First-principles data

Formula	Space group	System	expt.	Theory	Remark	Calculated minimum vertical band gap [eV]
Al2AsGa6P7	P3m1, trigonal	-	-	HSE06	-	2.184
BaCaO6Zr2	P4/mmm, tetragonal	-	-	RPBE	-	3.397
2H-SiC	P63mc	started as wurtzite	SiC (3C, F-43m): smallest direct gap = 6.0 eV (298 K)	PBE0@PBE	-	5.731
MoS2Se2W	P-6m2, hexagonal	under biaxial strain of +3.6% in the (0001) plane, other dimensions fixed	MoS2Se2W (alloy, P63/mmc): optical gap = 1.74 eV (nanostructure, UV-Vis absorbance)	optB86b-vdW	doubtful: the gap is so narrow that the bands may be crossed or inverted	0.295
OSTi	P3m1, trigonal	-	-	r2SCAN	-	0.809
perovskite F3KZn	Pm-3m, cubic	+2% uniaxial deformation along [001]	-	HSE06@PBE	-	7.744
SnZrSe4	I-4	-	-	HSE06@PBE	-	2.083
BiLaOS2	-	two-dimensional (2D) nanosheet, +0.8% in-plane biaxial strain	-	HSE06@PBE	-	1.329
LiO6RbTa2	Fm-3m, cubic	-	-	TASK	-	3.209
rutile O2Ti	P4_2/mnm, tetragonal	under biaxial strain of -3% in the (110) plane	unstrained O2Ti (rutile, P42/mnm): smallest direct gap = 3.2 eV	HSE06	-	3.517
Mg5ZnS6	C2/m	-	-	WC	-	2.207
Na2Se2Zn	Ibam, orthorhombic	-	band gap = 2.9 eV (powder, diffuse reflectance)	mBJ	-	3.721
BaLiP	P-6m2, hexagonal	-	-	GW (G0W0@PBE)	-	1.236
In2Ge2O5	P-3m1	on the lattice of Sc2Ge2O5	-	HSEsol	-	1.339
Al2O6PbSn	I-42m, tetragonal	-	-	PBE0	-	3.385
HfPtSe4	C2/m	+1% biaxial strain in the (100) plane	-	HSEsol	-	1.161